Simulation summary

compound  space group  case  method  remark  result  experiment
A15 V3Ge  Pm-3n  +3% uniaxial strain along [110], other dimensions held  hybrid DFT (HSE06)  -  density of electronic states g(E) within roughly 0.2 eV on either side of the Fermi level 0.905 states/eV per atom  -
Bi2O2Se  I4/mmm  -  LAK  -  harmonic mean of the directional hole effective masses 0.566 m0  hole mass 0.3 m_e (single crystal, transverse, ARPES)
Bi2Eu2Yb2O  I4/mmm, tetragonal  (001) in-plane biaxial strain of +3%  DFT-PBEsol  -  strain along the (001) plane normal -1.369 %  -
Co2CrMn5Mo4  C2/m, monoclinic  -  DFT (r2SCAN)  doubtful: a missing or small moment may come from starting with too little spin, or none  formation enthalpy 0.21 eV per atom  -
Co2B  I4/mcm  -  PBEsol+SOC  -  density of electronic states g(E) within roughly 0.2 eV on either side of the Fermi level 1.068 states/eV per atom; largest single-site spin moment (m_max) 0.910 μ_B; max. abs. orbital moment on a single atom 0.033 μ_B  ordered moment 0.764 μB (for Co, saturation magnetization)
Ge2HfSiO8  Pmmm, orthorhombic  in the unit cell of Ge2TiSiO8  DFT-PBEsol  -  elastic-constant Debye temperature T_D 564.4 K  -
C8H6N2O2Te4  P-1, triclinic  -  PBEsol+D3(BJ)  -  density of electronic states g(E) within roughly 0.4 eV on either side of the Fermi level 0.099 states/eV per atom  -
MgAg2TiSe4  I-4  -  HSE12s  -  volume per atom 26.4 Å³/atom  -
ordered Mg0.5Zn0.5TeO4  P2, monoclinic  in the unit cell of MgZnW2O8  rSCAN  doubtful  harmonic mean of the directional hole effective masses 2.816 m0  -
Be3CdHg3S7  R3m  -  TPSS  -  theoretical lowest direct band-gap energy E_dir 0.418 eV  -
In3GaP4  R-3m  at 6 GPa  BEEF-vdW  doubtful: the k-mesh, or the interpolation on it, may be too coarse  density of electronic states g(E) within roughly 0.2 eV on either side of the Fermi level 0.476 states/eV per atom  -
C3H12TlN  R3m  at 3 GPa  DD-RSH-CAM  -  theoretical lowest direct band-gap energy E_dir 7.577 eV  -
Hf4Ba5O13  I4/mmm, tetragonal  +2% strain along [001], no Poisson relaxation  hybrid DFT (HSE06)  -  theoretical lowest direct band-gap energy E_dir 5.341 eV  -
Pd5Mn  Amm2, orthorhombic  uniaxial strain ∥ [100]: +0.75%  DFT (r2SCAN)  -  volume per atom 15.0 Å³/atom  -
Zn5Ag  Cmmm, orthorhombic  -  DFT-PBEsol  -  density of electronic states g(E) within roughly 0.2 eV on either side of the Fermi level 0.286 states/eV per atom  -
WTa2Ge2  P4/mbm, tetragonal  -  DFT (LDA)  -  density of electronic states g(E) within roughly 0.2 eV on either side of the Fermi level 0.538 states/eV per atom  -
Hg6PbZnTe8  Pm, monoclinic  -  DFT-PBEsol  -  ρ 7.425 g/cm³; average nearest-neighbor distance ⟨d_NN⟩ 2.779 Å; cell length a 7.546 Å; b-axis length 9.238 Å; cell parameter along the c axis 8.011 Å; angle β between the conventional lattice vectors a and c 90.43 degrees  -
Cu3Ag4Co  P3m1, trigonal  (10-10) in-plane biaxial strain of -1.5%  EAM (force field)  -  strain energy 3.382 meV/atom; average of the two in-plane principal stresses (tension taken as positive) -2.481 GPa  -
NiVLa2O6  R-3, rhombohedral  (0001) in-plane biaxial strain of +1%  DFT-PBEsol  not the ground state  volume per atom 11.6 Å³/atom  -
Hg2PbS3  P3m1, trigonal  -  DFT-PBEsol  -  formation enthalpy -0.20 eV per atom  -
ZnPtSr2  P21/m, monoclinic  -  DFT (LDA)  doubtful: it includes the strain energy of another functional's geometry  formation enthalpy -0.53 eV per atom  -
Tl2Cu2ZrSe4  C2/m  +1% biaxial strain in the (001) plane  hybrid DFT (HSE06)  -  cell length a 14.58 Å; b-axis length 3.979 Å; cell parameter along the c axis 7.906 Å; ρ 7.231 g/cm³; average nearest-neighbor distance ⟨d_NN⟩ 2.656 Å; smallest first-neighbour distance of selenium 2.448 Å  -
SnMg2S2Te  P3m1, trigonal  -  SCAN  -  theoretical lowest direct band-gap energy E_dir 1.853 eV  -
manganese(III) sulfide  R-3c, rhombohedral  1.5 GPa  hybrid DFT (HSE06)  -  largest single-site spin moment (m_max) 3.435 μ_B  -